Compound & Space group & System & Method & Remark & Result & experimental value \\
\hline
ordered Cd0.25Hg0.5Zn0.25S (010) & Cm, monoclinic & film thickness 6.2 Å & HSE06@PBE & - & computed band gap 2.2 eV & - \\
SnGe4Se2Te3 & Cm & - & GGA-PBEsol & doubtful: the gap is so narrow that the bands may be inverted & hole mass (harmonic mean over directions) 0.157 m_e & - \\
Al2B4PN5 & C222, orthorhombic & - & r2SCAN+rVV10 & - & hole mass (harmonic mean over directions) 0.671 m_e & - \\
MgSc2S4 & I41/amd & In substituting for Sc, 1 in 8 & HSEsol & - & computed widest gap near the Fermi level 2.585 eV; computed gap between filled and empty levels 2.585 eV & undoped MgSc2S4 (Fd-3m): band gap 3.0 eV (powder, 300 K, optical) \\